DFT results

1. hexagonal ordered PbSe₀.₅Te₀.₅ (#187): DFT-PBEsol calculated band gap 0.82 eV [measured: PbSe0.5Te0.5 (alloy, Fm-3m): band gap = 0.3 eV (300 K, optical gap)]